We ran LDA on B2 TiRu and found that its electronic DOS in a window of about ±0.2 eV centered on the Fermi energy is 0.265 states/eV per atom and its Fermi velocity averaged over the Fermi surface is 7.059 10⁵ m/s.

We ran HSE on a neutral v_N center (site 3 of 4) in alpha-Ge3N4 (simulation box of 28 atoms) (remark: doubtful: the run may have ended in a false, metastable or unconverged electronic or spin state) and found that its calculated widest band gap in the vicinity of the Fermi level is 1.395 eV, its calculated HOMO-LUMO energy gap ΔEHL is 0.000 eV, its net μ_spin per cell is 0.000 μ_B and its maximum local spin moment is 0.000 μ_B.

When a Mg_Sb center (3-fold site) in Sb2SSeI2 [Pmn2_1, no. 31] (1 of 8 replaced) is calculated with PBE+D3(BJ), the length of lattice vector a is 4.013 Å, the b is 8.669 Å, the c is 10.26 Å, the mean distance between the dopant and its 3 nearest neighbours is 2.593 Å and the relative change in mean atomic volume is -0.349 %.

When ordered GaTe0.5Se0.5 [R3m, no. 160] is calculated with r²SCAN+D3(BJ), the calculated minimum vertical band gap is 0.681 eV. In the lab, GaTe0.5Se0.5 (alloy, monoclinic, C2/m) shows a band gap of 1.8 eV (nanostructure, photoluminescence).

We ran revPBE on the CdZn2S2Se (100) surface [Imm2, no. 44] (6.0 Å thick film) and found that its ionization potential is 5.60 eV.

We ran SevenNet-0 (machine-learned potential) on M'-type YTaO4 and found that its volume per atom is 12.7 A^3/atom. In experiments on it, the volume is 12.21 Å³/atom (diffraction).

We ran MACE-MPA-0+D3(BJ) (machine-learned potential) on a neutral S_i center in ordered GaSe0.5S0.5 [R3m, no. 160] (supercell size: 52 atoms, reference: pure elements) and found that its E_form is 0.58 eV.

When a neutral H_i center in GeSi3C3Sn [P3m1, no. 156] (supercell size: 32 atoms, reference: pure elements) is calculated with GGA-PBEsol, the E_form is 0.23 eV.